Simulation summary

At the revPBE+D3 level, CuAl2-type Fe$_2$B shows a net magnetic moment of 1.17 μB/atom. In the lab, it shows a saturation moment per atom of 1.27 μB (extrapolated to 0 K).
At the DFT-HSE06 level, orthorhombic Rb$_2$CuVS$_4$ [No. 70] shows a calculated least direct gap of 2.61 eV.
According to DFT-HSE06, rock-salt BaTe [No. 225] has a lattice constant a of 7.039 Å. In the lab, BaTe (Fm-3m) shows a = 6.99 Å (rock-salt, 298 K).
At the HSEsol level, γ-CuCl shows an electronic permittivity of 3.87. As measured, it has an electronic permittivity of 3.7.
According to DFT-HSE06, L12 ZrRh$_3$ has a Debye temperature of 467 K. Experimentally, it has a Debye temperature of 436 K (calorimetric).
According to vdW-DF3-opt2, K3SbS4 [Cmc21] has a calculated band gap of 2.03 eV.
According to r2SCAN0, beta-NaFeO2-type ZnGeN$_2$ has a lattice constant a of 5.419 Å, a lattice constant b of 6.401 Å and a lattice constant c of 5.152 Å. As measured, it has a = 5.467, b = 6.446, c = 5.191 Å (powder XRD, on the paper's own axes).
According to PBE0, CdI2-type MnI$_2$ has a calculated least direct gap of 4.51 eV. In the lab, MnI2 (P-3m1) shows a band gap of 4.4 eV (film, 1 layer, scanning tunnelling microscopy and spectroscopy).
According to G0W0@r2SCAN, monoclinic KBaB$_5$O$_9$ [No. 14] (at the r2SCAN geometry) has a calculated least direct gap of 8.24 eV.
At the r2SCAN+D3 level, In4Se3 [Pnnm] shows a lattice constant a of 12.374 Å, a lattice constant b of 15.327 Å and a lattice constant c of 4.099 Å. In the lab, it shows a = 12.308 Å (single crystal, single-crystal X-ray diffraction, on the paper's own axes).
At the rVV10 level, tetragonal Ba$_4$Ga$_4$SnSe$_{12}$ [No. 114] shows a volume of 30.0 Å³/atom. In the lab, it shows a volume of 28.69 Å³/atom (153 K, diffraction).
According to DFT-HSE06, rhombohedral B$_6$P [No. 166] has a formation energy of -0.33 eV/atom. Experiment gives it a formation enthalpy of -129.7 kJ/mol, or -0.19204 eV/atom (298 K, from white phosphorus; uncertainty up to 25 kcal/mol; assumed Debye temperature used, vapour equilibrium).
At the DFT-r2SCAN level, NiCO3 [R-3c] shows a formation energy of -1.41 eV/atom. Experimentally, it has a formation enthalpy of -696.2 kJ/mol (hexagonal, 298 K).
According to DFT-PBEsol, β-SrCN2 [R-3m] has a lattice constant a of 3.942 Å and a lattice constant c of 15.033 Å. In experiments on SrCN2 (R-3m), a = 3.973, c = 15.028 Å (293 K, diffraction).
According to r2SCAN+D3, ErCl3 [C2/m] has a volume of 29.4 Å³/atom.
According to r2SCAN0, NaCl-type BaS has a lattice constant a of 6.410 Å. Experimentally, it has a = 6.37 Å (rocksalt, 298 K).
According to CAM-B3LYP, spinel ZnGa$_2$O$_4$ (at the r2SCAN geometry) has a calculated band gap of 7.55 eV.
At the optB86b-vdW level, monoclinic B$_4$C [No. 8] shows a formation energy of -0.12 eV/atom. Measurements on B4C (R-3m) find a formation enthalpy of -71.13 kJ/mol (298 K).
At the RPBE level, perovskite SrGeO$_3$ shows a lattice constant a of 3.892 Å.
At the r2SCANh level, hexagonal Bi$_2$Ge$_3$O$_9$ [No. 176] shows a volume of 14.9 Å³/atom. When it is measured, the volume is 14.86 Å³/atom (diffraction).
According to LAK, tetragonal ZrAu$_2$ [No. 139] has a spin moment of Zr of 0.23 μB.
According to B3LYP, Heusler Co$_2$FeGa has a spin moment of Co of 1.29 μB and a spin moment of Fe of 3.08 μB.
At the HSE06+D3 level, monoclinic WCl$_4$ [No. 12] shows a volume of 22.6 Å³/atom.
At the DFT-HSE06 level, rock-salt KCl shows a lattice constant a of 6.344 Å. In experiments on KCl (Fm-3m), a = 6.28 Å (298 K, x-ray diffraction).
According to B3LYP, B2 RuAl [No. 221] has a lattice constant a of 3.002 Å. In experiments on RuAl (Pm-3m), a = 2.992 Å (diffraction).
At the r2SCAN+D3 level, orthopyroxene MnGeO$_3$ (remark: D3 may have made this false) shows a spin moment of Mn of 4.14 μB. In the lab, it shows an ordered moment of 4.27 μB (orthopyroxene (enstatite type), for Mn, 4.2 K, first Mn sublattice, neutron diffraction).
According to vdW-DF3-opt2, Td-WTe$_2$ (remark: the same as without the splitting, since it is a metal in vdW-DF3-opt2) has a highest phonon at Γ with LO-TO splitting of 231 cm⁻¹.
According to r2SCANh, yttrium aluminum garnet (Y$_3$Al$_5$O$_{12}$) has a highest phonon at Γ with LO-TO splitting of 877 cm⁻¹.
According to RPBE, scheelite SrWO$_4$ has a formation energy of -2.56 eV/atom. In the lab, it shows a formation enthalpy of -2.8324 eV/atom (tetragonal, 298 K).
According to PBE+D3, orthorhombic Bi$_2$I$_4$O$_{13}$ [No. 19] has a formation energy of -0.64 eV/atom.
According to rev-vdW-DF2, forsterite (Mg$_2$SiO$_4$) has a formation energy of -2.98 eV/atom. In experiments on Mg2SiO4 (Pnma), the formation enthalpy is -2177 kJ/mol (forsterite, 298.15 K).
At the BEEF-vdW level, Pt [Fm-3m] shows an isotropic shear modulus of 47.2 GPa, an isotropic Young's modulus of 132 GPa, an isotropic Poisson's ratio of 0.399, an elastic constant C11 of 266 GPa, an elastic constant C12 of 193 GPa and an elastic constant C13 of 193 GPa. As measured, Pt (Fm-3m) has a shear modulus of 63.12 GPa (298 K, quasi-isotropic), a Young's modulus of 170 GPa (polycrystal, wire), a Poisson's ratio of 0.39, a C11 of 346.7 GPa (fcc, 298 K) and a C12 of 250.7 GPa (cubic, single crystal).